At the hybrid DFT (HSE06) level, Bi2PbO4 (P2) shows an isolated monolayer bandgap (HSE06) of 2.75 eV. At the DFT (r2SCAN) level, TaAl2CuN4 (P-3m1) shows a net magnetic moment μ of 0.00 μ_B/atom. At the DFT (r2SCAN) level, IrRu3SrCsAs4 (Pmm2) shows a calculated bandgap of 0.00 eV. According to DFT (r2SCAN), Ir15Os4Mo5 (P-3m1) has a net magnetic moment μ of 0.00 μ_B/atom. According to r2SCAN+rVV10, Th3GaIn2CsTe3 (Immm) has a shear modulus of 18 GPa and an elastic modulus (E) of 45 GPa. According to DFT (r2SCAN), the OsRuLaSi2(100) surface (Cmme) has a surface energy γ of 1.38 J m⁻². According to DFT (r2SCAN), the GaNbHf3Ge7(001) surface (Imm2) has a r²SCAN adsorption energy E_ads of molecularly adsorbed H2 of -0.06 eV. At the DFT-PBEsol level, the Ni4ThNd(10-12) surface (P6/mmm) (non-spin-polarized) shows a work function of 3.47 eV. According to G₀W₀@r2SCAN (with r2SCAN's spin-orbit coupling added), CaRb2CsH5 (Immm) has a calculated direct QP gap (G₀W₀+SOC) of 5.68 eV and a lowest direct bandgap relative to the fundamental bandgap (one-shot GW with spin-orbit interaction) of 0.00 eV. According to DFT (r2SCAN), C36 Zn2Ta (P63/mmc) has a net magnetic moment μ of 0.00 μ_B/atom. According to DFT (r2SCAN), MgSi2O5 (Pnna) has an atomic volume of 14.4 Å3/atom. At the hybrid DFT (HSE06) level, SrSi4O9 (C2) shows a calculated bandgap of 6.46 eV. According to DFT (r2SCAN), Ti2HfCr3In2Tl4Se16 (C2) (remark: the magnetic order is undecided) has a maximum local magnetic moment of 2.91 μ_B, a volume magnetization μ_0M of 0.00 T, a magnitude of the spin polarization at the Fermi level of 0.00 % and a lowest energy among non-FM spin configurations, referenced to FM of -2 meV per magnetic atom. According to hybrid DFT (HSE06), Al10Mg3Ca3Te20 (R3) has a calculated bandgap of 2.23 eV. According to DFT (r2SCAN), alpha-quartz GeO2 has an atomic volume of 13.6 Å3/atom. Experimentally, it has a volume of 13.54 Å³/atom (298 K, diffraction). At the DFT (r2SCAN) level, the MnB2(301) surface (Pnma) shows a surface energy γ of 2.44 J m⁻².